{"compound": "Ga2SnGeS6", "space_group": "Fdd2", "system": "on the r2SCAN+rVV10 structure", "method": "an optimally tuned hybrid with spin-orbit coupling", "theoretical energy band gap [eV]": 2.66}
{"compound": "Heusler Ru₂MnSi", "space_group": "Fm3̄m", "method": "PBEsol", "V/N [Å³/atom]": 12.5}
{"compound": "FeGe(OH)6", "space_group": "P1", "method": "r2SCAN+U", "bulk modulus B0 [GPa]": 83, "experiment": "FeGe(OH)6 (tetragonal stottite, P42/n): bulk modulus = 78.4 GPa (single crystal, 300 K, high-pressure single-crystal X-ray diffraction)"}
{"compound": "TbVO4", "space_group": "I41/amd", "method": "rVV10", "C33 [GPa]": 300, "C44 [GPa]": 44.3, "C66 [GPa]": 15.7, "experiment": "C66 = 13.1 GPa"}